With WC, we obtain for a 2D sheet of ordered ZrSnS0.5Se3.5 (uniaxial ΔL/L0 = +2.4% along the in-plane direction orthogonal to a shortest lattice vector) a density of states within about 0.2 eV of the Fermi energy of 0.183 states/eV per atom. With MS2, we obtain for SnGeSi4O12 (space group C2, No. 5) (biaxially strained by -0.8% in the (001) plane) (remark: doubtful: it includes the strain energy of another functional's geometry) a strain energy per atom of 0.518 meV atom⁻¹. With GGA-PBE, we obtain for a sheet of NbW2S6 (-1.2% uniaxial strain along a shortest lattice vector) a vacuum work function of 5.80 eV. Calculations on TiSn3S8 (space group R-3m, No. 166) with r²SCAN yield an electron band mass of 0.58 m_e. Calculations on CdZn2O3 (space group P63mc, No. 186) with PBE0@PBE yield a computed minimum direct band gap of 2.322 eV. Calculations on ScSbSe2Te (space group R3m) with DFT-LDA (remark: without LO-TO splitting) yield an ω_max(Γ) of 262 cm-1. With GGA-PBE, we obtain for ordered Ta0.75Nb0.25Co2 (space group R3m, No. 160) (antiferromagnetic order between adjacent (11-20) planes) an average volume per atom of 12.6 Å^3/atom. Calculations on ordered GeSe0.5Te0.5 (space group R-3m, No. 166) with PBE0 yield a computed minimum direct band gap of 0.882 eV. With PET-MAD-S 1.6 (machine-learned potential), we obtain for TiPtSi (space group Pnma, No. 62) (biaxially strained by +1% in the (010) plane) an average volume per atom of 14.9 Å^3/atom. Calculations on cubic PbHfO3 (space group Pm-3m) (at 5 GPa) with rVV10 yield a Voigt–Reuss–Hill shear modulus of 94.30 GPa, a VRH-averaged elastic modulus E of 242.7 GPa, a stiffness matrix element C11 of 368.3 GPa, a stiffness matrix element C12 of 100.7 GPa and a stiffness matrix element C44 of 74.39 GPa. With GGA-PBE, we obtain for Li2NiAlO4 (space group C2/m, No. 12) (biaxially strained by +0.75% in the (001) plane) a density of states within about 0.2 eV of the Fermi energy of 0.222 states/eV per atom, a spin polarisation of the electronic states near the Fermi level of 99.99 % and a maximum atom-resolved spin moment of 0.771 μ_B. Calculations on tantala (space group Cmmm, No. 65) (+3% biaxial strain parallel to (001), zero out-of-plane strain) with GGA-PBE (remark: doubtful) yield an electron band mass of 0.43 m_e. With GGA-PBE, we obtain for InGaAsSb (space group Cm) (+1% biaxial strain in the (010) plane) a strain energy per atom of 1.718 meV atom⁻¹ and a mean in-plane stress σ∥ (positive = tensile) of 0.950 GPa. With r²SCAN, we obtain for WCoIr (space group Imma, No. 74) a net magnetization of 0.53 Bohr magnetons per atom. Calculations on FeAuNi2 (space group Pmma, No. 51) with r2SCAN+rVV10 (remark: doubtful: it includes the strain energy of another functional's geometry) yield a ΔEf of 0.02 eV per atom. With RPBE, we obtain for ordered Ba0.5Sr0.5Ga4 (space group C2/m, No. 12) a density of states within about 0.2 eV of the Fermi energy of 0.270 states/eV per atom. Calculations on ordered Al0.5Ga0.5P0.5As0.5 (space group Pmc21, No. 26) with LAK (remark: doubtful) yield an electron band mass of 0.31 m_e. With MACE-MPA-0 (machine-learned potential), we obtain for a 2D sheet of VHfS2Se2 (uniaxial strain εxx = +1%, x ∥ shortest lattice vector) a strain energy per atom of 0.680 meV atom⁻¹ and a uniaxial stress (tension positive) of 0.600 N/m. With r2SCAN+D3(BJ), we obtain for Ti2P3I3 (space group Pm, No. 6) an average volume per atom of 26.0 Å^3/atom. Calculations on CdPbSSe (space group R3m, No. 160) (+1.5% biaxial strain parallel to (11-20), zero out-of-plane strain) with PBE0@PBE yield a computed minimum direct band gap of 1.931 eV. With GGA-PBEsol, we obtain for BaAl2SnO6 (space group R32, No. 155) (at a pressure of 7.5 GPa) a ΔV/V0 of -4.246 %. Calculations on anatase titanium dioxide (space group I41/amd, No. 141) (-3% biaxial strain parallel to (100), zero out-of-plane strain) with r²SCAN yield a hole effective mass (harmonic mean over directions) of 1.422 m_e, a strain energy per atom of 30.84 meV atom⁻¹ and a mean in-plane stress σ∥ (positive = tensile) of -15.57 GPa. Measurements on unstrained TiO2 (anatase, I41/amd) find a hole mass of 0.8 m_e (298 K). Calculations on A-type yttria (space group P-3m1, No. 164) (biaxially strained by +3% in the (11-20) plane) with MACE-MPA-0 (machine-learned potential) yield an average volume per atom of 14.3 Å^3/atom. In the lab, unstrained Y2O3 (Ia-3) shows a volume of 14.81 Å³/atom (diffraction). Calculations on FeAgSnSb (space group Pmn21, No. 31) with DFT-LDA yield a density of states within about 0.2 eV of the Fermi energy of 0.859 states/eV per atom, a spin polarisation of the electronic states near the Fermi level of -42.81 % and a maximum atom-resolved spin moment of 2.154 μ_B. Calculations on InAlO3 (space group R32) (-3% biaxial strain in the (0001) plane) with GGA-PBEsol yield an out-of-plane strain ε⊥ for the (0001) orientation of 2.639 %. Calculations on ScAu2FeO4 (space group C2/m, No. 12) with SevenNet-0 (machine-learned potential) yield a Voigt–Reuss–Hill shear modulus of 32.16 GPa, a VRH-averaged elastic modulus E of 89.30 GPa, a VRH Poisson's ratio of 0.389, a longitudinal wave speed cL in a polycrystal of 4.549 km/s, a shear sound speed (polycrystalline) of 1.943 km/s and an elastic Debye temperature θD of 273.8 K. With GGA-PBEsol, we obtain for PtPd2NiGe4 (space group Pm, No. 6) an average volume per atom of 15.3 Å^3/atom. With PET-OMat-S (machine-learned potential), we obtain for HfSnO2S2 (space group Cmmm, No. 65) (at a pressure of 16 GPa) an average volume per atom of 15.4 Å^3/atom. Calculations on Ba4InNbO8 (space group C2/m, No. 12) (biaxially strained by +3% in the (100) plane) with GGA-PBE yield an average volume per atom of 17.6 Å^3/atom. Calculations on Hf2AgCd (space group P4mm) (+1.5% biaxial strain in the (001) plane) with GGA-PBEsol yield an average volume per atom of 20.1 Å^3/atom. Calculations on ZnSnS2 (space group R3m, No. 160) with optB86b-vdW+U yield an electron band mass of 0.43 m_e. Calculations on Ti (space group P6/mmm) (+2% biaxial strain in the (10-10) plane) with GGA-PBE yield a density of states within about 0.2 eV of the Fermi energy of 1.005 states/eV per atom, a strain energy per atom of 9.659 meV atom⁻¹ and a mean in-plane stress σ∥ (positive = tensile) of 4.304 GPa.